First-principles data

According to DFT-LDA, HgSnSe (P3m1) (remark: doubtful: it includes the strain energy of another functional's geometry) has a ΔE$_f$ of -0.22 eV/atom.
At the GGA-PBEsol level, Sn$_2$LaTaO$_6$ (tin lanthanum tantalum oxide) (No. 148) shows a ΔE$_f$ of -2.33 eV/atom.
According to rVV10, C$_{18}$H$_{12}$CuS$_{12}$ (No. 2) has a ΔE$_f$ of 0.00 eV/atom.
According to optB88-vdW, Zr4FeCu3 (P4/mmm) (remark: doubtful: it includes the strain energy of another functional's geometry) has a ΔE$_f$ of -0.15 eV/atom.
According to r2SCAN meta-GGA, ZrCrRh2 (Pmmm) has a ΔE$_f$ of -0.57 eV/atom.
According to HSE06 hybrid DFT, Gd$_3$Si$_7$ (gadolinium silicide) (No. 65) has a ΔE$_f$ of -0.35 eV/atom.
According to r2SCAN meta-GGA, Nb$_2$CoNiSi$_4$ (niobium cobalt nickel silicide) (No. 6) has a ΔE$_f$ of -0.45 eV/atom.
At the PET-OMat-S (machine-learned potential) level, Cs$_2$NiIClBr$_2$ (No. 6) shows a ΔE$_f$ of -1.30 eV/atom.
According to HSE06 hybrid DFT, Sr$_2$Rh$_4$CuSb$_3$ (strontium rhodium copper antimonide) (No. 115) (remark: doubtful: it includes the strain energy of another functional's geometry) has a ΔE$_f$ of -0.77 eV/atom.
According to GGA-PBEsol, CoAg6 (R-3m) has a ΔE$_f$ of 0.25 eV/atom.
At the WC level, Ta$_4$AuHgC$_2$ (tantalum gold mercury carbide) (No. 187) (remark: doubtful: it includes the strain energy of another functional's geometry) shows a ΔE$_f$ of -0.46 eV/atom.
According to HSE06 hybrid DFT, the Mn-Al-Ga compound Mn$_2$Al$_3$Ga$_3$ (No. 10) (remark: doubtful: it includes the strain energy of another functional's geometry) has a ΔE$_f$ of 0.03 eV/atom.
At the MS2 level, InPtSi (indium platinum silicide) (No. 62) (remark: doubtful: it includes the strain energy of another functional's geometry) shows a ΔE$_f$ of -0.23 eV/atom.
According to GGA-PBEsol, Mg3Cd2ZnTe6 (P-4m2) has a ΔE$_f$ of -0.59 eV/atom.
At the PET-MAD-S 1.6 (machine-learned potential) level, InGa$_2$AlP$_4$ (indium gallium aluminum phosphide) (No. 111) shows a ΔE$_f$ of -0.52 eV/atom.
According to AM05, TiNb$_3$C$_2$P$_2$ (No. 156) has a ΔE$_f$ of -0.92 eV/atom.
At the WC level, Ti$_2$Fe$_2$Ir$_2$AlGa (No. 115) shows a ΔE$_f$ of -0.74 eV/atom.
According to SCAN, Pd2AuIn (P42/mmc) (remark: doubtful: it includes the strain energy of another functional's geometry) has a ΔE$_f$ of -0.41 eV/atom.
At the HSE06 hybrid DFT level, rhombohedral double perovskite Ba$_2$BiTaO$_6$ (remark: doubtful: it includes the strain energy of another functional's geometry) shows a ΔE$_f$ of -2.62 eV/atom.
At the r2SCAN meta-GGA level, Au$_3$BiTe$_4$ (gold bismuth telluride) (No. 12) shows a ΔE$_f$ of -0.10 eV/atom.
At the DFT-LDA level, ScAlN2 (C2/m) (remark: doubtful: it includes the strain energy of another functional's geometry) shows a ΔE$_f$ of -1.91 eV/atom.
According to GGA-PBEsol, the Mo-Mn-Ni compound MoMnNi$_2$ (No. 139) has a ΔE$_f$ of -0.05 eV/atom.
At the DFT-LDA level, MgSn2Se2Te (Fmm2) shows a ΔE$_f$ of -0.62 eV/atom.
According to GGA-PBEsol, A15 Nb$_3$Sn (No. 223) has a ΔE$_f$ of -0.23 eV/atom. Experiment gives NbSn0.3333 (alloy, Pm-3n) a formation enthalpy of -21.59 kJ/mol (298 K, Knudsen effusion mass spectrometry at high temperature).
At the DFT-LDA level, the Co-Ag-Cu-In compound CoAg$_2$CuIn$_2$ (No. 156) (remark: doubtful: it includes the strain energy of another functional's geometry) shows a ΔE$_f$ of 0.20 eV/atom.
According to r2SCAN meta-GGA, the Au-In-Sn compound Au$_2$InSn$_4$ (No. 166) has a ΔE$_f$ of -0.04 eV/atom.
According to r2SCAN meta-GGA, Mg$_3$Cd$_2$BeSe$_6$ (magnesium cadmium beryllium selenide) (No. 156) has a ΔE$_f$ of -1.08 eV/atom.
At the DFT-LDA level, Sn$_2$Mg$_2$SSe$_3$ (No. 156) (remark: doubtful: it includes the strain energy of another functional's geometry) shows a ΔE$_f$ of -0.70 eV/atom.
At the HSE06 hybrid DFT level, GaAl$_2$As$_3$ (gallium aluminum arsenide) (No. 156) shows a ΔE$_f$ of -0.58 eV/atom.
According to DFT-LDA, C$_4$Se$_6$ (No. 14) (remark: doubtful: it includes the strain energy of another functional's geometry) has a ΔE$_f$ of 0.67 eV/atom.
At the LAK level, K3Ba6SbP2O3 (C2/m) (remark: doubtful: it includes the strain energy of another functional's geometry) shows a ΔE$_f$ of -1.59 eV/atom.
At the GGA-PBEsol level, Na$_2$InAlSe$_4$ (sodium indium aluminum selenide) (No. 82) shows a ΔE$_f$ of -0.89 eV/atom.